Computed values

According to PBEsol, PbSnZr2O6 [P4/mmm] has a formation energy from the elements of -2.5 eV per atom. At the PET-OMat-S (machine-learned potential) level, ordered Hf0.5Ti0.5Si2 [F222] shows a lowest q = 0 optical phonon frequency ν_opt (minus sign if imaginary) of 152.6 cm⁻¹. In the lab, TaS2 (Fmm2) shows a volume of 35.06 Å³/atom (diffraction). At the optB88-vdW level, 1T-TaS2 [P-3m1] shows a cell volume per atom of 19 Å³/atom. At the LDA (VWN) level, Mn3NiN [Pm-3m] shows a calculated energy band gap of 0.0 eV. According to PBEsol, Sn3Ge4Si5 [P3m1] (-0.5% isotropic strain within the (0001) plane) has an a-axis lattice constant of 4.055 angstrom, a length of lattice vector c of 20.29 angstrom, a crystal density of 4.524 g/cm^3, an average nearest-neighbor distance of 2.456 angstrom, a shortest bond length from Si to its first coordination sphere of 2.370 angstrom and a longest Si bond length in the first coordination shell of 2.530 angstrom. At the rev-vdW-DF2 level, Na6Cl5Br [Cmmm] (-0.5% isotropic strain within the (010) plane) shows a harmonic mean of the directional hole effective masses of 1.312 m_e. At the TPSS level, Pb2CdAs2 [Cmc21] ([100]–[001] shear strain: +4.5%) (remark: doubtful) shows a harmonic mean of the directional hole effective masses of 0.198 m_e. Experiment gives NbC (Fm-3m) a shear modulus of 200 GPa (cubic, 293 K), a Young's modulus of 580 GPa, a C11 of 620 GPa (rock salt, single crystal) and a C12 of 200 GPa (rock salt, single crystal). According to PBEsol, rock-salt NbC [Fm-3m] has a N(E) within ~0.2 eV of EF of 0.360 states/eV per atom, a mean Fermi speed of 8.203 10⁵ m/s, a Voigt–Reuss–Hill shear modulus of 222.4 GPa, a Young's modulus (Voigt–Reuss–Hill average) of 542.2 GPa, a C11 of 721.8 GPa and a C12 of 121.9 GPa. At the PBEsol level, BaInAs [I41md] shows a cell volume per atom of 31 Å³/atom. At the PBEsol level, Sc2YN3 [P-3m1] (biaxially strained by +1% in the (0001) plane, cell otherwise fixed) shows an average nearest-neighbor distance of 2.303 angstrom, a shortest bond length from Y to its first coordination sphere of 2.379 angstrom and a longest Y bond length in the first coordination shell of 2.379 angstrom. According to MACE-MPA-0 (machine-learned potential), CSi3O8 [R3m] (remark: without LO-TO splitting) has a top zone-centre optical mode of 1327 cm⁻¹. At the r²SCAN+rVV10 level, La2FeAlO6 [R-3] shows a N(E) within ~0.2 eV of EF of 0.765 states/eV per atom, a spin polarization around the Fermi energy of -43.81 % and a largest on-site spin moment of 2.281 Bohr magnetons. According to r2SCAN, alpha-quartz SiO2 (biaxially strained by +2.4% in the (0001) plane, cell otherwise fixed) (remark: doubtful) has a harmonic mean of the directional hole effective masses of 3.413 m_e. At the r²SCAN+rVV10 level, Sn3Ge4Si3 [Cm] (remark: doubtful: it includes the strain energy of another functional's geometry) shows a formation energy from the elements of 0.1 eV per atom. At the LDA level, AlBAs2 [Cm] shows a cell volume per atom of 19 Å³/atom. At the PET-OMat-S (machine-learned potential) level, CoCu3 [Cmmm] (+3% biaxial strain in the (001) plane) shows a cell volume per atom of 12 Å³/atom. In experiments on CuAl (C2/m), the volume is 14.03 Å³/atom (diffraction). According to revPBE, CuAl [Fd-3m] has a cell volume per atom of 14 Å³/atom. At the PBE level, TiSi [Cmmm] (Cmmm starting structure) shows a cell volume per atom of 15 Å³/atom. At the MACE-MPA-0 (machine-learned potential) level, WSiC2 [P63mc] (biaxially strained by -3% in the (0001) plane, cell otherwise fixed) shows an energy relative to the unstrained structure of 31.42 meV per atom and a mean in-plane stress (negative in compression) of -16.33 GPa. According to PET-OMat-S (machine-learned potential), SrAl2HfO6 [P4/mmm] (P = 2 GPa) has a cell volume per atom of 10 Å³/atom. At the r2SCAN level, BaAgTeF [P4/nmm] shows a calculated minimum direct energy gap of 2.180 eV. At the PBE+D3(BJ) level, SeS [C2] (C2 chemical order, 100% hetero-pairs) (remark: doubtful) shows a calculated minimum direct energy gap of 1.196 eV. According to optB88-vdW, Al3B5N8 [Cm] (under uniaxial strain of -1% in the [100] direction) has a harmonic mean of the directional hole effective masses of 0.748 m_e. According to AM05, ordered W0.5Mo0.5O3 [P4mm] (-1% isotropic strain within the (001) plane) (remark: doubtful: the gap is so narrow that the bands may be crossed or inverted) has a calculated energy band gap of 0.0 eV. As measured, unstrained CuMnSb (cubic, F-43m) has an ordered moment of 3.9 μB (for Mn, 4.2 K). According to PBE, CuMnSb [I-4m2] (-1% isotropic strain within the (100) plane) has a largest on-site spin moment of 3.883 Bohr magnetons, an energy relative to the unstrained structure of 1.632 meV per atom and a mean in-plane stress (negative in compression) of -1.430 GPa. According to PBE+D3(BJ), ordered Mg0.75Zn0.25O [Pm-3m] (under uniaxial strain of -4.5% in the [111] direction) has a calculated energy band gap of 2.2 eV. According to PBE, YGaO3 [R32] (on the lattice of YAlO3) has a lowest q = 0 optical phonon frequency ν_opt (minus sign if imaginary) of 132.5 cm⁻¹. At the PW91 level, a sheet of CoCl2 (uniaxial strain of -1.5% parallel to the shortest primitive vector) shows a lowest q = 0 optical phonon frequency ν_opt (minus sign if imaginary) of 152.3 cm⁻¹. At the r2SCAN level, TiIr2PtSi4 [Pm] (under uniaxial strain of -2% in the [010] direction) shows a longest Ti bond length in the first coordination shell of 2.647 angstrom and an average Poisson strain of 1.088 %. According to PBEsol, ordered AlP0.5As0.5 [R3m] (-0.5% isotropic strain within the (0001) plane) has a lowest q = 0 optical phonon frequency ν_opt (minus sign if imaginary) of 84.98 cm⁻¹ and a ⟨ε∞⟩ of 8.884. According to RPBE, CdAl [R-3m] has a N(E) within ~0.2 eV of EF of 0.352 states/eV per atom. At the LDA level, SiH4 [Cmcm] shows a cell volume per atom of 7 Å³/atom.